| crystal | space group | case | expt. | theory | volume [Å³ per atom] |
|---|---|---|---|---|---|
| monoclinic SnCdZn2O4 (tin cadmium zinc oxide) | Pm, monoclinic | - | - | MACE-MPA-0 (machine-learned potential) | 15 |
| rhombohedral Co3PtSi4 (cobalt platinum silicide) | R3, rhombohedral | uniaxial strain ε = +2% along [0001] | - | GFN1-xTB (tight binding) | 13 |
| HfNiSi | F-43m | -3% biaxial strain in the (001) plane | - | PBEsol | 15 |
| SrAu5 | P6/mmm | +1.5% uniaxial strain along [0001] | unstrained SrAu5 (P6/mmm): volume 21.10 Å³/atom (diffraction) | r2SCAN | 21 |
| tetragonal ordered In0.25Ga0.25Al0.5N | P-42m, tetragonal | - | - | MACE-MPA-0+D3(BJ) (machine-learned potential) | 12 |
| orthorhombic GeO6Ti2 | C222, orthorhombic | - | - | MACE-MPA-0 (machine-learned potential) | 19 |
| Zr2O3S | Pmm2 | +2% biaxial strain in the (001) plane | - | PET-OMat-S (machine-learned potential) | 17 |
| rhombohedral HfZr2Nb2N5 (hafnium zirconium niobium nitride) | R3m, rhombohedral | +1.6% equibiaxial strain in (0001) | - | r2SCAN | 12 |
| trigonal InGa2N3 (indium gallium nitride) | P3m1, trigonal | -1% equibiaxial strain in (0001) | - | PBEsol | 12 |
| orthorhombic ZrNbSi2 (zirconium niobium silicide) | Pmmm, orthorhombic | under 5 GPa | - | PET-OMAD-S (machine-learned potential) | 16 |
| tetragonal intermetallic TaMoCo6 | P4/mmm, tetragonal | under 10 GPa | - | PET-OMat-S (machine-learned potential) | 11 |
| monoclinic PdReSe2Te2 | Pm, monoclinic | - | - | rev-vdW-DF2 | 23 |